[RPBE] Na6Si3OS8 (P21/c): formation energy per atom = -1.2 eV atom⁻¹
[r²SCAN0] scheelite-type CaMoO4 (I41/a): formation energy per atom = -2.7 eV atom⁻¹; vs measured: formation enthalpy -1541.4 kJ/mol (single crystal, 298 K)
[DFT (PBEsol)] AuCu3-type UAl₃: formation energy per atom = -0.1 eV atom⁻¹; vs measured: formation enthalpy -108 kJ/mol (L12, 298 K)
[r²SCAN+D4] C14 HfAl₂: formation energy per atom = -0.5 eV atom⁻¹
[r²SCAN-L] CsCl-type ZrRu: formation energy per atom = -0.7 eV atom⁻¹; vs measured: formation enthalpy -150 kJ/mol (calorimetry)
[vdW-DF3-opt2] PbHfO3 (Pbam): formation energy per atom = -2.7 eV atom⁻¹
[LAK] K3NaSn3Se8 (P4/nbm): formation energy per atom = -0.9 eV atom⁻¹
[revPBE] Tl₂Te₃ (Cc, no. 9): formation energy per atom = -0.2 eV atom⁻¹; vs measured: Tl2Te3 (C2/c): formation enthalpy -90.2 kJ/mol (at 298 K, by electromotive force measurements)